Computed values

Cd2Zn3O5 (R-3m, rhombohedral) by HSE06 hybrid DFT → calculated width of the largest electronic gap close to EF 1.696 eV, calculated ε(lowest unoccupied) − ε(highest occupied) 1.696 eV [lab value: Cd0.4Zn0.6O (alloy, wurtzite, P63mc): optical gap = 2.95 eV (direct, electrodeposited polycrystalline film, optical transmission)]
NaSr2InBr6 (R3, rhombohedral) by DFT-LDA → calculated width of the largest electronic gap close to EF 3.338 eV, calculated ε(lowest unoccupied) − ε(highest occupied) 3.338 eV
Ba2MnO3 (C2/c), S substituting for O (site 2 of 4), 1 in 12 by HSE06 hybrid DFT (remark: not the ground state) → calculated width of the largest electronic gap close to EF 2.744 eV, calculated ε(lowest unoccupied) − ε(highest occupied) 2.744 eV, cell spin magnetic moment 20 μB, highest spin magnetic moment among all atomic sites 4.181 μB
Sc6AlN7 (R-3, rhombohedral), neutral nitrogen vacancy (next to 1 Al and 5 Sc), supercell of 28 atoms by HSE06 hybrid DFT → calculated width of the largest electronic gap close to EF 0.678 eV, calculated ε(lowest unoccupied) − ε(highest occupied) 0.000 eV
Rb2AsH (Cmcm, orthorhombic) by r2SCAN+D3(BJ) → calculated width of the largest electronic gap close to EF 1.249 eV, calculated ε(lowest unoccupied) − ε(highest occupied) 1.249 eV
K2NiF4-type Ca2SiO4, substitutional antimony impurity at the calcium site, site fraction 1/10 by DFT (PBEsol) → calculated width of the largest electronic gap close to EF 3.115 eV, calculated ε(lowest unoccupied) − ε(highest occupied) 0.000 eV
Fr4AuBr3 (Cmmm, orthorhombic), substitutional copper impurity at the gold site, site fraction 1/4 by RS-DDH → calculated width of the largest electronic gap close to EF 3.985 eV, calculated ε(lowest unoccupied) − ε(highest occupied) 3.985 eV
MgCd3Hg4Te8 (Pm, monoclinic) by mBEEF → calculated width of the largest electronic gap close to EF 0.291 eV, calculated ε(lowest unoccupied) − ε(highest occupied) 0.291 eV
NaAg2BiBr6 (R3, rhombohedral), substitutional calcium impurity at the sodium site, site fraction 1/4 by r2SCAN meta-GGA → calculated width of the largest electronic gap close to EF 2.138 eV, calculated ε(lowest unoccupied) − ε(highest occupied) 0.000 eV
Cd6ZnTe7 (R3m, rhombohedral) by HSE06 hybrid DFT → calculated width of the largest electronic gap close to EF 1.501 eV, calculated ε(lowest unoccupied) − ε(highest occupied) 1.501 eV
SrYAuSe3 (Cmcm, orthorhombic), substitutional bismuth impurity at the selenium site (6-fold site), site fraction 1/18 by HSE06 hybrid DFT → calculated width of the largest electronic gap close to EF 1.112 eV, calculated ε(lowest unoccupied) − ε(highest occupied) 0.000 eV
SrZnB2O5 (C2, monoclinic), neutral boron vacancy, supercell of 27 atoms by HSE06 hybrid DFT (remark: doubtful) → calculated width of the largest electronic gap close to EF 2.587 eV
In2Ga3Al2P7 (R3m) by r2SCAN50 → calculated width of the largest electronic gap close to EF 4.155 eV, calculated ε(lowest unoccupied) − ε(highest occupied) 4.155 eV
CdZn7SeTe7 (P1, triclinic), neutral antisite tellurium on the zinc sublattice (site 6 of 7), supercell of 32 atoms by HSE06 hybrid DFT → calculated width of the largest electronic gap close to EF 1.234 eV, calculated ε(lowest unoccupied) − ε(highest occupied) 1.234 eV
HfS2 (Fd-3m, cubic) by HSE12s → calculated width of the largest electronic gap close to EF 1.447 eV, calculated ε(lowest unoccupied) − ε(highest occupied) 1.447 eV [lab value: HfS2 (phase not stated): band gap = 1.96 eV (single crystal, 298 K, indirect, E perpendicular to c, optical transmission)]
rocksaline MgMoN2, substitutional tin impurity at the molybdenum site, site fraction 1/8 by HSE06 hybrid DFT → calculated width of the largest electronic gap close to EF 0.435 eV, calculated ε(lowest unoccupied) − ε(highest occupied) 0.000 eV
SrHfO3 (Cmcm, orthorhombic), substitutional lutetium impurity at the strontium site (8-fold site), site fraction 1/8 by HSE06 hybrid DFT → calculated width of the largest electronic gap close to EF 5.562 eV, calculated ε(lowest unoccupied) − ε(highest occupied) 0.000 eV [lab value: undoped SrHfO3 (cubic perovskite, Pm-3m): band gap = 6.1 eV]
Ag2InGaTe4 (I-42m), Al substituting for In, 1 in 4 by HISS → calculated width of the largest electronic gap close to EF 1.063 eV, calculated ε(lowest unoccupied) − ε(highest occupied) 1.063 eV [lab value: AgGa0.5In0.5Te2 (alloy, I-42d): band gap = 1.14 eV (film, optical absorption)]
Ta2O5 (Pmmn, orthorhombic), substitutional aluminum impurity at the tantalum site, 6.25% Al doping by r2SCAN+rVV10 (remark: doubtful: the moment doesn't fit the electron count, so bands are partly filled on this k-mesh) → calculated width of the largest electronic gap close to EF 1.595 eV, calculated ε(lowest unoccupied) − ε(highest occupied) 0.000 eV [lab value: undoped Ta2O5 (phase not stated): band gap = 4.0 eV]
CsC2N2I3 (Pmmn) by DFT-LDA → calculated width of the largest electronic gap close to EF 3.268 eV, calculated ε(lowest unoccupied) − ε(highest occupied) 3.268 eV
Mo2STe3 (P3m1, trigonal) by r2SCAN+rVV10 → calculated width of the largest electronic gap close to EF 0.317 eV, calculated ε(lowest unoccupied) − ε(highest occupied) 0.317 eV
8H-SiC, substitutional lead impurity at the silicon site (site 2 of 4), 3.12% Pb doping by DD-PBE0 → calculated width of the largest electronic gap close to EF 2.407 eV, calculated ε(lowest unoccupied) − ε(highest occupied) 2.407 eV [lab value: undoped SiC (8H, P63mc): band gap = 2.86 eV (indirect, exciton gap)]
ilmenite-type ZnSnO3 (R-3, rhombohedral) by revPBE0 → calculated width of the largest electronic gap close to EF 4.111 eV, calculated ε(lowest unoccupied) − ε(highest occupied) 4.111 eV [lab value: optical gap = 3.7 eV (at an unstated temperature, by optical absorption)]
SrHOBr (C2/m), S substituting for O, 1 in 8 by r2SCAN meta-GGA → calculated width of the largest electronic gap close to EF 4.424 eV, calculated ε(lowest unoccupied) − ε(highest occupied) 4.424 eV
Ga8TeSe3S4 (P1, triclinic), substitutional phosphorus impurity at the selenium site (site 2 of 3), site fraction 1/6 by HSE06+D3(BJ) → calculated width of the largest electronic gap close to EF 1.500 eV, calculated ε(lowest unoccupied) − ε(highest occupied) 0.000 eV
In3AlSb4 (R3m, rhombohedral) by HSE06 hybrid DFT → calculated width of the largest electronic gap close to EF 0.661 eV, calculated ε(lowest unoccupied) − ε(highest occupied) 0.661 eV
BiSeBr, neutral bromine vacancy in a sheet, supercell of 36 atoms by HSE06 hybrid DFT → calculated width of the largest electronic gap close to EF 1.296 eV, calculated ε(lowest unoccupied) − ε(highest occupied) 0.497 eV, cell spin magnetic moment 1 μB
Mg3V2O8 (Cmce, orthorhombic) by LAK → calculated width of the largest electronic gap close to EF 3.872 eV, calculated ε(lowest unoccupied) − ε(highest occupied) 3.872 eV [lab value: optical gap = 3.85 eV (fundamental absorption boundary, optical absorption)]
ferroelectric LiNbO3 (R3c, rhombohedral), substitutional copper impurity at the lithium site, 25% Cu doping by evGW0@PBEsol → calculated width of the largest electronic gap close to EF 3.137 eV, calculated ε(lowest unoccupied) − ε(highest occupied) 3.137 eV [lab value: undoped LiNbO3 (R3c): band gap = 4.0 eV (approximate value)]
Ag4Cl3Br (I-42m, tetragonal) by r2SCANh → calculated width of the largest electronic gap close to EF 2.401 eV, calculated ε(lowest unoccupied) − ε(highest occupied) 2.401 eV
Li9NS3 (Pm-3m, cubic), neutral antisite nitrogen on the sulfur sublattice, supercell of 52 atoms by DD-r2SCANH (remark: doubtful) → calculated width of the largest electronic gap close to EF 2.752 eV
LiSrP (P4/nmm), Te substituting for P, 1 in 16 by HSE06 hybrid DFT → calculated width of the largest electronic gap close to EF 1.496 eV, calculated ε(lowest unoccupied) − ε(highest occupied) 0.000 eV